First-principles data

MACE-MPA-0 (machine-learned potential) gives rhombohedral NdMgPO (R-3m) an enthalpy of formation of -2.0 eV/atom.

PBEsol+DMFT predicts that tetragonal Sc2MnCdC (P4/mmm) (remark: not the ground state) has a calculated band gap Eg of 0.0 eV.

LDA gives trigonal K2LiMnH6 (P-3m1) a modulus of rigidity (Hill average) of 11.74 GPa, a polycrystalline Young's modulus (Hill) of 29.43 GPa, an elastic constant C11 of 45.36 GPa, an elastic constant C12 of 14.22 GPa, an elastic constant C13 of -2.15 GPa and an elastic constant C33 of 68.47 GPa.

LDA gives cubic PbMoF6 (Fm-3m) a DOS near EF (about ±0.2 eV) of 0.997 states/eV per atom, a spin polarization near EF of 100 %, a maximum spin magnetic moment on a single atom of 1.572 μB and a relative energy vs. the R-3m polymorph of 114.2 meV/atom.

HSE06 predicts that monoclinic CuAg (P21/m) has a volume per atom of 15 Å³ per atom.

HISS gives tetragonal CrPt4Ni3 (I4/mmm) (-1.2% uniaxial strain along [001]) a net magnetization of 1.0 Bohr magnetons per atom.

HSE06+D3 gives monoclinic silicon(IV) fluoride (SiF4) (C2/c) (-1% biaxial strain in the (001) plane) a volume per atom of 15 Å³ per atom. In experiments on unstrained SiF4 (I-43m), the volume is 15.83 Å³/atom (diffraction).

HSE06 predicts that Rb2ZnCl2Br2 (I4/mmm) has a calculated band gap Eg of 4.2 eV.

rVV10 gives triclinic C18H12N2Se2 (P-1) (at 6 GPa) a DOS near EF (about ±0.4 eV) of 0.056 states/eV per atom.

BEEF-vdW gives tetragonal cadmium metatantalate (CdTa2O6) (P42/mnm) a calculated min. direct gap of 2.704 eV.

MS0 gives hexagonal Ir2Te (P63/mmc) a volume per atom of 18 Å³ per atom.

r²SCAN gives tetragonal VPt3Zn2 (P4/mmm) (+0.8% biaxial strain in the (001) plane) a calculated band gap Eg of 0.0 eV.

r²SCAN gives trigonal Pb2SnS3 (P-3m1) a volumetric mass density of 6.707 g/cm3, an average nearest-neighbor distance of 2.950 angstrom, a cell parameter a of 4.188 angstrom, a c lattice constant of 10.26 angstrom and a ⟨d⟩ from the S site to its 6 NNs of 2.962 angstrom.

SevenNet-0 (machine-learned potential) gives cubic Rb2KYF6 (Fm-3m) a volume per atom of 21 Å³ per atom.

PBEsol+D4 gives trigonal ordered Mg0.5Cd0.25Zn0.25O (P3m1) an effective mass of electrons of 0.25 mₑ.

r²SCAN predicts that Mg2Hg3Zn2Se7 (R3m) has a hole eff. mass (directional harmonic avg.) of 0.206 mₑ.